{"compound": "Fe2Co", "space_group": "P-6m2", "system": "(11-20) surface, 4.9 Å film", "method": "DFT-HSE06", "calculated band gap [eV]": 0.0}
{"compound": "hexagonal Pt3Mn(0001)", "space_group": "#194", "system": "11.2 Å slab", "method": "DFT-r2SCAN", "calculated band gap [eV]": 0.0}
{"compound": "monoclinic HgC4N2H4Br2(100)", "space_group": "#12", "system": "17.9 Å slab", "method": "DFT (LDA)", "calculated band gap [eV]": 1.7}
{"compound": "PdNiCu", "space_group": "I4mm", "system": "(110) surface, 5.6 Å film", "method": "DFT-PBEsol", "calculated band gap [eV]": 0.0}
{"compound": "Mg2CdHgTe4", "space_group": "P3m1", "system": "(11-20) surface, 4.6 Å film", "method": "HISS", "calculated band gap [eV]": 3.3}
{"compound": "Hf2Zr3SSe9", "space_group": "Cm", "method": "HSE06+D3(BJ)", "calculated band gap [eV]": 1.0}
{"compound": "rhombohedral Pt3TeSe5", "space_group": "#146", "system": "free-standing 2D crystal, 2L", "method": "HSE06+D3(BJ)", "calculated band gap [eV]": 0.8}
{"compound": "MgZrZn2", "system": "(110) film, about 9 Å thick", "method": "HISS", "calculated band gap [eV]": 0.0}
{"compound": "Ga8Pd6Mg", "system": "(10-11) slab, approximately 12 Å thick, indexed in the ordered unit cell, with In on the outermost Ga sites", "method": "DFT-HSE06", "calculated band gap [eV]": 0.0}
{"compound": "Cd5Se3Te2", "space_group": "R3m", "method": "HISS", "calculated band gap [eV]": 1.3, "experimental value": "CdSe0.6Te0.4 (hexagonal, P63mc): band gap = 1.55 eV (film, optical absorption)"}
{"compound": "Sr2PtSn6", "space_group": "P-3m1", "system": "(0001) surface, 12.0 Å film", "method": "DFT-HSE06", "calculated band gap [eV]": 0.0}
{"compound": "tetragonal Ru2Ta(001)", "space_group": "#141", "system": "6.0 Å slab", "method": "DFT-r2SCAN", "calculated band gap [eV]": 0.0}
{"compound": "tetragonal AlMg2NaS4(100)", "space_group": "#121", "system": "12.0 Å slab", "method": "DFT-PBEsol", "calculated band gap [eV]": 2.2}
{"compound": "AuBa2Sb", "system": "(110) slab, roughly 12 angstroms thick, using the ordered phase's crystallographic axes", "method": "sX-LDA", "calculated band gap [eV]": 0.5}
{"compound": "stannite-type HgCu2GeS4(100)", "system": "5.5 Å slab", "method": "DFT-HSE06", "calculated band gap [eV]": 1.7, "experimental value": "bulk HgCu2GeS4 (high-temperature orthorhombic, Pmn21): band gap = 1.6 eV"}
{"compound": "tetragonal TaAgO3(101)", "space_group": "#127", "system": "6.4 Å slab", "method": "DFT-HSE06", "calculated band gap [eV]": 3.7}
{"compound": "tetragonal Fe4ZrSi2(100)", "space_group": "#136", "system": "10.3 Å slab", "method": "DFT-HSE06", "calculated band gap [eV]": 0.0}
{"compound": "rhombohedral Cr7Mo6(10-11)", "space_group": "#166", "system": "12.3 Å slab", "method": "DFT-HSE06", "calculated band gap [eV]": 0.0}
{"compound": "tetragonal ScGe", "space_group": "#141", "method": "DFT-HSE06", "calculated band gap [eV]": 0.0}
{"compound": "tetragonal GaAs(100)", "space_group": "#136", "system": "6.9 Å slab", "method": "HSEsol", "calculated band gap [eV]": 1.5, "experimental value": "bulk GaAs (sphalerite, F-43m): band gap = 1.42 eV (298 K)"}
{"compound": "Ag6CaSr2", "system": "(10-10) slab, ~7 Å thick ({11-20} of the parent hexagonal lattice), outermost Ag replaced by Au", "method": "HSEsol", "calculated band gap [eV]": 0.0}
{"compound": "monoclinic TlHCl2", "space_group": "#11", "system": "free-standing 2D crystal, 2L", "method": "rVV10", "calculated band gap [eV]": 3.3}
{"compound": "cubic SnZnRhIr(110)", "space_group": "#216", "system": "11.0 Å slab", "method": "HSEsol", "calculated band gap [eV]": 0.0}
{"compound": "orthorhombic BiSr2CsO5", "space_group": "#71", "method": "DFT-HSE06", "calculated band gap [eV]": 2.9}
{"compound": "tetragonal VMo2O6(001)", "space_group": "#136", "system": "4.2 Å slab", "method": "AM05", "remark": "doubtful: the gap is so narrow that the bands may be crossed or inverted", "calculated band gap [eV]": 0.1}
{"compound": "monoclinic HgCd4SeTe4(010)", "space_group": "#8", "system": "6.8 Å slab", "method": "DFT-r2SCAN", "calculated band gap [eV]": 1.6}
{"compound": "rhombohedral Pt3Te8", "space_group": "#148", "method": "DFT-HSE06", "calculated band gap [eV]": 0.0}
{"compound": "monoclinic Zr2Lu2O7(010)", "space_group": "#12", "system": "9.2 Å slab", "method": "DFT-HSE06", "calculated band gap [eV]": 5.0}
{"compound": "Sn2AuPtSr", "system": "(100) slab, roughly 9 angstroms thick, using the ordered phase's crystallographic axes", "method": "DFT-PBEsol", "calculated band gap [eV]": 0.0}
{"compound": "orthorhombic Pt8Cr2V(001)", "space_group": "#71", "system": "11.5 Å slab", "method": "DFT-HSE06", "calculated band gap [eV]": 0.0}
{"compound": "tetragonal Ni4WMo3V8", "space_group": "#139", "method": "HSE12", "remark": "doubtful: the cell isn't fully relaxed", "calculated band gap [eV]": 0.0}
{"compound": "orthorhombic GaIn4P4As(100)", "space_group": "#44", "system": "4.1 Å slab", "method": "DFT-HSE06", "calculated band gap [eV]": 2.0}